Calculations on TiRu (space group Pm-3m) (on the lattice of VRu) with r²SCAN yield a density of electronic states g(E) within roughly 0.2 eV on either side of the Fermi level of 0.228 states/eV per atom and a mean magnitude of the group velocity on the Fermi surface of 8.159 10⁵ m/s.
Experimentally, Li (P63/mmc) has a Debye temperature of 355 K (hcp, calorimetric). Experimentally, Li (Im-3m) has a transverse speed of sound of 2.8 km/s. Experimentally, Li (bcc, Im-3m) has a Poisson's ratio of 0.362 (298 K, annealed) and a longitudinal speed of sound of 6030 m/s (293 K). Calculations on hcp Li (space group P63/mmc) with PET-OMAD-S (machine-learned potential) yield an elastic tensor component C44 of 4.72 GPa, a highest zone-center phonon frequency of the computed cell of 326.1 1/cm, an isotropic Poisson ratio (VRH) of 0.344, a vL (polycrystal) of 5.756 km s⁻¹, a transverse wave speed cT in a polycrystalline solid of 2.809 km s⁻¹ and a ΘD (elastic) of 344.7 K.
Calculations on Y3Tl2Zn (space group P-3m1) with LDA yield a density of electronic states g(E) within roughly 0.4 eV on either side of the Fermi level of 0.677 states/eV per atom and an YTl–YZn mixing energy (Pm-3m endmembers as reference) of 7.157 meV atom⁻¹.
With PET-OMAD-S (machine-learned potential), we obtain for ZrNb2B6 (space group R-3m) an enthalpy of formation of -0.89 eV atom⁻¹.
With PW91, we obtain for ordered Sc0.5Al0.5N (space group P3m1) (under biaxial strain of +2.4% in the (0001) plane) an E_strain of 8.935 meV atom⁻¹ and a mean in-plane stress σ∥ (positive = tensile) of 4.339 GPa.
Experiment gives unstrained KTaO3 (Pm-3m) a volume of 12.69 Å³/atom (298 K, diffraction). Calculations on KTaO3 (space group Pm-3m) (-3% axial strain in the [001] direction) with rVV10 yield a V/N of 12.8 A^3/atom.
Experimentally, Zr (hcp, P63/mmc) has a density of 6506 kg/m³. Calculations on Zr (space group Fm-3m) with GGA-PBEsol yield a ρ of 6.809 g/cc, a mean NN distance of 3.157 Å, a lattice constant a of 4.465 Å and an average Zr-site bond length (12 nearest neighbors) of 3.157 Å.
With GGA-PBEsol, we obtain for PtRhCu2 (space group I-4m2) an enthalpy of formation of 0.01 eV atom⁻¹.
With r²SCAN, we obtain for TlYS2 (space group R-3m) a V/N of 26.2 A^3/atom.
Calculations on half-Heusler LiInGe with GGA-PBEsol yield a calculated electronic band gap of 0.00 eV.
Calculations on Ca2NH (space group R-3m) with vdW-DF2 yield an enthalpy of formation of -1.18 eV atom⁻¹.
When BP (zincblende, F-43m) at ambient pressure is measured, the electron mass is 0.67 m_e (300 K). Calculations on zinc-blende BP (under 12 GPa) with GGA-PBEsol yield an average electron effective mass of 0.30 m_0.
In the lab, CaS (Fm-3m) at ambient pressure shows a smallest direct gap of 5.3 eV. Calculations on rock-salt CaS (space group Fm-3m) (at 3 GPa) with PBEsol+D3 yield a calculated minimum vertical band gap of 2.898 eV.
Calculations on half-Heusler LiMgAs with HSE03 yield a calculated electronic band gap of 1.80 eV.
When BeTe (F-43m) is measured, the C11 is 89 GPa (film, Raman frequencies of folded acoustic phonons). Calculations on zinc-blende BeTe with GGA-PBEsol yield a GH of 40.71 GPa, a Young's modulus (Voigt–Reuss–Hill average) of 99.73 GPa, an elastic tensor component C11 of 100.0 GPa, an elastic tensor component C12 of 40.55 GPa, an elastic tensor component C44 of 50.23 GPa and an isotropic Poisson ratio (VRH) of 0.225.
Calculations on Ir3RhAl4 (space group Im-3m) with GGA-PBEsol yield a GH of 115.0 GPa, a Young's modulus (Voigt–Reuss–Hill average) of 297.1 GPa, a highest zone-center phonon frequency of the computed cell of 347.6 1/cm, an IrAl–RhAl mixing energy (Pm-3m endmembers as reference) of -2.044 meV atom⁻¹, an isotropic Poisson ratio (VRH) of 0.292 and a vL (polycrystal) of 5.647 km s⁻¹.
Calculations on TiSi (space group Fm-3m) with GGA-PBEsol yield a density of electronic states g(E) within roughly 0.2 eV on either side of the Fermi level of 0.299 states/eV per atom, a mean magnitude of the group velocity on the Fermi surface of 3.510 10⁵ m/s, a Drude plasma energy ħω_p averaged over directions of 2.430 eV and a product of resistivity and electron mean free path, averaged over directions of 34.91 10⁻¹⁶ Ω m².
With r²SCAN, we obtain for B2NP (space group P3m1) (remark: doubtful: it includes the strain energy of another functional's geometry) an enthalpy of formation of -0.32 eV atom⁻¹.
Experiment gives Nb3Sb (A-15, Pm-3n) at ambient pressure an electron–phonon coupling constant of 0.3 (average over Fermi surface, heat capacity). With GGA-PBEsol, we obtain for Nb3Sb (space group Pm-3n) (under 9 GPa) a λ of 0.287 and an electron mean free path at 300 K of 7.119 nm.
With SCAN, we obtain for CdCo2Ge (space group Fm-3m) a density of electronic states g(E) within roughly 0.2 eV on either side of the Fermi level of 0.646 states/eV per atom, a mean magnitude of the group velocity on the Fermi surface of 4.783 10⁵ m/s, a spin polarization P close to the Fermi level of -35.89 % and a maximum spin magnetic moment on a single atom of 1.060 Bohr magnetons.
With rSCAN, we obtain for GaAlN2 (space group P3m1) (+1% biaxial strain in the (0001) plane) a V/N of 11.2 A^3/atom.
As measured, Nb2C (hcp, P63/mmc) has a resistivity of 65 μΩ cm (298 K). With GGA-PBEsol, we obtain for Nb2C (space group P-3m1) an electrical resistivity at 300 K of 34.7 uOhm cm.
Calculations on chalcopyrite LiInTe2 with GGA-PBEsol (remark: without LO-TO splitting) yield a maximum zone-center phonon frequency (no LO-TO splitting) of 328 1/cm.
Calculations on NiAl3 (space group R-3m) with GGA-PBEsol yield a V/N of 14.2 A^3/atom.